Simulation summary

We ran LDA on monoclinic C6Cl4S4 [No. 14] and found that its calculated min. direct gap is 1.060 eV.
We ran r²SCAN0 on Cu2SnS2Te [Imm2] and found that its calculated min. direct gap is 1.556 eV.
We ran HSE on triclinic Ba2Na2O2S4U [No. 2] (under uniaxial strain of +3.6% in the [001] direction) and found that its calculated min. direct gap is 2.744 eV and its hole eff. mass (directional harmonic avg.) is 1.544 m_e.
We ran r²SCANh on Cd4MgSe5 [I-4] and found that its calculated min. direct gap is 1.970 eV.
When orthorhombic lead tetroxide [No. 55] is calculated with mBJ, the calculated min. direct gap is 2.278 eV.
We ran HSE on orthorhombic Cl4Na2Sn [No. 65] (lattice fixed to that of Na2SnBr4) and found that its calculated min. direct gap is 4.101 eV and its hole eff. mass (directional harmonic avg.) is 2.567 m_e.
In experiments on C10H4N4S4 (P21/c), the optical gap is 2.61 eV (powder, diffuse reflectance). We ran PBEsol+D3(BJ) on monoclinic C10H4N4S4 [No. 14] and found that its calculated min. direct gap is 1.797 eV.
We ran r²SCANh on monoclinic Ga2S3Te2 [No. 12] and found that its calculated min. direct gap is 1.294 eV.
When orthorhombic Bi2MoO6 [No. 41] is calculated with optB88-vdW, the calculated min. direct gap is 1.962 eV.
We ran SCAN0 on orthorhombic As2CsMg3PZn [No. 25] (-1% biaxial strain parallel to (010)) and found that its calculated min. direct gap is 2.551 eV and its median energy of optical excitations is 5.731 eV.
When monoclinic Ba2BrClN6 [No. 6] is calculated with HSE12s, the calculated min. direct gap is 5.626 eV.
When C10H9NO2 [P21] (at 1 GPa) is calculated with BEEF-vdW, the calculated min. direct gap is 2.974 eV.
We ran HSE06@PBE on orthorhombic Cd4S2SeTe [No. 38] (+0.8% biaxial strain parallel to (100)) and found that its calculated min. direct gap is 0.972 eV.
When monoclinic Ag2Ca2SSe4Zr [No. 8] (lattice fixed to that of Sr2Ag2ZrSe4S) is calculated with MS0, the calculated min. direct gap is 0.929 eV.
We ran HSE on tetragonal Cd3SeTe2 [No. 119] and found that its calculated min. direct gap is 1.441 eV.
We ran PBEsol+U on rhombohedral Lu6O12U [No. 148] and found that its calculated min. direct gap is 2.746 eV.
We ran B3LYP on triclinic AlAs4BGa6N4 [No. 1] and found that its calculated min. direct gap is 0.527 eV.
We ran GW (G₀W₀@HSE06) on triclinic C14H12N2Se4 [No. 2] (external pressure of 2 GPa) and found that its calculated min. direct gap is 1.957 eV.
We ran HSE on rhombohedral BiInSe2 [No. 160] (under uniaxial strain of +1.5% in the [1-100] direction) and found that its calculated min. direct gap is 0.605 eV and its hole eff. mass (directional harmonic avg.) is 0.244 m_e.
We ran GW (G₀W₀@HSE06) on triclinic C15H26O3S [No. 1] (external pressure of 1 GPa) (remark: doubtful: the cell may not be fully relaxed) and found that its calculated min. direct gap is 7.500 eV.
When monoclinic As3Ga2In3P2 [No. 8] is calculated with HSE, the calculated min. direct gap is 1.001 eV.
We ran rev-vdW-DF2 on CsLiSn4Cl10 [I422] and found that its calculated min. direct gap is 2.964 eV.
We ran rev-vdW-DF2 on C26H12F6N2S4 [P-1] and found that its calculated min. direct gap is 1.488 eV.
In the lab, unstrained SnO2 (rutile, P42/mnm) shows a band gap of 3.54 eV (298 K, direct). When cubic tin(IV) oxide [No. 227] (under uniaxial strain of -2.4% in the [110] direction) is calculated with BLYP, the calculated min. direct gap is 1.367 eV.
We ran GW (G₀W₀@r²SCAN) on Ca5MgTe5S [Cm] (+1.5% biaxial strain in the (100) plane) and found that its calculated min. direct gap is 3.501 eV.
We ran AM05 on α-NbO2 [I41/a] (at 3 GPa) and found that its calculated min. direct gap is 0.441 eV.
When ZnSnP2 (chalcopyrite, I-42d) is measured, the band gap is 1.45 eV (300 K, direct, undoped). We ran HSE on chalcopyrite zinc tin diphosphide [No. 122] (+3% biaxial strain parallel to (110)) and found that its calculated min. direct gap is 1.229 eV, its E(ε) − E(0) is 18.95 meV per atom and its mean in-plane stress σ_∥ (positive = tensile) is 4.403 GPa.
We ran HSE06+D3 on monoclinic stannic fluoride [No. 15] (external pressure of 1 GPa) and found that its calculated min. direct gap is 5.503 eV.
We ran GGA-PBEsol on rhombohedral Mg4Te5Zn [No. 160] and found that its calculated min. direct gap is 1.545 eV.
We ran LDA on Bi2SSe2 [R3m] and found that its calculated min. direct gap is 0.254 eV.
When monoclinic MgO3Sn2 [No. 12] (-1% biaxial strain parallel to (001)) is calculated with HSE06+D3, the calculated min. direct gap is 2.697 eV, the hole eff. mass (directional harmonic avg.) is 1.042 m_e, the E(ε) − E(0) is 1.915 meV per atom and the mean in-plane stress σ_∥ (positive = tensile) is -1.640 GPa.
When tetragonal MgO6Sn5 [No. 99] (+2% biaxial strain parallel to (001)) is calculated with rev-vdW-DF2, the calculated min. direct gap is 1.539 eV.